- Na3MoRh2As3 (P21/m): r²SCAN volume per atom 19.3 Å3/atom
- LiLa2NiO6 (R-3): r2SCAN+U volume per atom 11.1 Å3/atom
- Cs2AgF5 (#123): r²SCAN volume per atom 22.7 Å3/atom
- Sc2Fe3Ge (#194): r²SCAN volume per atom 14.9 Å3/atom
- Cs4Sn3I2Br10 (Cm), no spin: r2SCAN+rVV10 volume per atom 38.0 Å3/atom
- LuSbO4 (#36): r²SCAN volume per atom 12.6 Å3/atom
- NaLi4Ba (P63mc): r²SCAN volume per atom 31.4 Å3/atom
- Mg(OH)2·H2O (#1): r2SCAN+D3 volume per atom 7.6 Å3/atom
- Tl5InTe3 (#157): r2SCAN+rVV10 volume per atom 34.0 Å3/atom
- MgBeO2 (P3121): r²SCAN volume per atom 8.7 Å3/atom
- MgTiN2 (#62): GGA-PBE volume per atom 11.7 Å3/atom
- BaFe2(PO4)2 (P-1): r²SCAN volume per atom 12.3 Å3/atom
- CuFeSe2 (#33): r2SCAN+rVV10 volume per atom 20.8 Å3/atom; vs experiment: CuFeSe2 (P-42c): volume = 21.12 Å³/atom (diffraction)
- ZrCl3 (#11): r2SCAN+D4 volume per atom 24.9 Å3/atom; vs experiment: ZrCl3 (C2/m): volume = 40.84 Å³/atom (diffraction)
- NaFeS2 (#33): r²SCAN volume per atom 23.0 Å3/atom; vs experiment: NaFeS2 (I222): volume = 22.84 Å³/atom (diffraction)
- LiTlZnSe2 (#156): r²SCAN volume per atom 24.0 Å3/atom
- MgPt3O6 (#65): r2SCAN+rVV10 volume per atom 11.1 Å3/atom
- Ta3WTe2 (#99): r2SCAN+rVV10 volume per atom 21.1 Å3/atom
- CoZnAl2 (P42/mnm): r²SCAN volume per atom 14.8 Å3/atom
- Cu2VO3(PO4) (Cm): r²SCAN volume per atom 12.0 Å3/atom
- Rb2NdScSe4 (#160): r2SCAN+rVV10 volume per atom 29.9 Å3/atom
- Lu4C3 (#221): r²SCAN volume per atom 16.5 Å3/atom
- beta-Li3TaO4: HSE volume per atom 9.3 Å3/atom; vs experiment: volume = 9.43 Å³/atom (293 K, diffraction)
- Th3InN (#221): r²SCAN volume per atom 25.1 Å3/atom